DFT results

Compound; Symmetry; Theory; Result; experiment
cubic RuSi31; I-43m, cubic; HSE06; computed band gap 1.23 eV; -
Ni; Fm-3m; r2SCAN+rVV10; "shear modulus 113 GPa; Young's modulus 290 GPa"; shear modulus = 80 GPa, Young's modulus = 207 GPa (bulk)
orthorhombic CeOs2B2(111) surface; Fddd, orthorhombic; r2SCAN+rVV10; surface energy per unit area 2.14 J/m^2; -
tetragonal W2B(001) surface; I4/mcm, tetragonal; r2SCAN+rVV10; surface energy per unit area 3.60 J/m^2; -
trigonal SrAlSiH; P3m1, trigonal; HSE06; computed band gap 1.12 eV; optical gap = 0.63 eV (at an unstated temperature, by optical absorption)
Cu; Fm-3m; r²SCAN; ΔE_f 0.00 eV/atom; -
tetragonal LaMg2Si2(102) surface; P4/mmm, tetragonal; r²SCAN; surface energy per unit area 1.19 J/m^2; -
Heusler Cu2HfAl; Fm-3m; r2SCAN+rVV10; mean atomic volume 14.5 Å³ per atom; -